Simulation summary

| Formula | Space group | Method | Result | measured |
|---|---|---|---|---|
| tetragonal BePdP | P4/nmm, no. 129 | a learned potential, on a structure that the potential relaxed and DFT didn't | equilibrium volume V0 from ML force field relaxation only (no DFT relaxation) 13.23 Å^3/atom; energy of formation ΔEf from a machine-learned interatomic potential at the geometry optimized with that potential rather than DFT -0.239 eV/atom; energy relative to competing phases from a machine-learning potential, on a geometry optimized with the potential but not with DFT 303 meV/atom | - |
| L-Mg2NF | - | r2SCAN+rVV10 | cell volume per atom 11 Å^3/atom | volume 11.00 Å³/atom (diffraction) |
| orthorhombic CuAg3BaS3 | Cmcm, no. 63 | HSE06 | theoretical Eg 2.2 eV | - |
| tetragonal IrRh2Ta | P4/mmm, no. 123 | r2SCAN | crystallographic density Dx 16.52 g/cc; decomposition energy (negative if stable) -2 meV/atom; crystal binding energy relative to isolated atoms 7.18 eV/atom; density of states at the Fermi energy 0.39 per eV per atom | - |
| SrAlSiH | P-3m1 | r2SCAN+D3 | formation energy per atom -0.5 eV/atom | - |
| tetragonal Rh2YbSi2 | I4/mmm, no. 139 | PBE | formation energy per atom -1.0 eV/atom | - |
| trigonal Y2CaPo3 | P-3m1, no. 164 | PBEsol | formation energy per atom -1.1 eV/atom | - |
| orthorhombic TeO2 | Pbcn, no. 60 | r2SCAN | formation energy per atom -1.0 eV/atom | TeO2 (P41212): formation enthalpy -322.7 kJ/mol, or -1.115 eV per atom |